compound, space group, method, cell volume per atom [Å³/atom], measured
3R-silver indium oxide, -, r²SCAN+rVV10, 14.6, volume = 14.63 Å³/atom (diffraction)
CsTe4, Pbcm, r²SCAN+rVV10, 41.9, -
SrLa2Sc2O7, P4_2/mnm, HSE, 14.2, -
SmCo4Cu, P-6m2, r²SCAN, 14.0, -
aluminum arsenite, Pnma, HSE, 9.8, -
CaCd2Al, Cmcm, r²SCAN, 23.2, -
ZnAl2Se2S2, C2, r²SCAN, 22.5, -
CaRu2GeN, Cmcm, r²SCAN, 15.4, -
rhombohedral Bi, R-3m, r²SCAN, 36.8, volume = 35.38 Å³/atom (diffraction)
alpha-PbO2-type germanium dioxide, -, r²SCAN, 9.1, GeO2 (P42/mnm): volume = 9.23 Å³/atom (diffraction)
zircon-type cerium(IV) silicate, -, HSE, 12.5, volume = 12.49 Å³/atom (diffraction)
MnAlB, Cmcm, r²SCAN, 10.5, -
Pr3NiSi3, Imm2, r²SCAN, 22.8, -
KLa2CuSe4, Cmcm, r²SCAN+rVV10, 28.4, -
Mn2Fe3Al4, P-3m1, r²SCAN, 13.1, -
ScInTe3, P3m1, optB86b-vdW, 33.1, -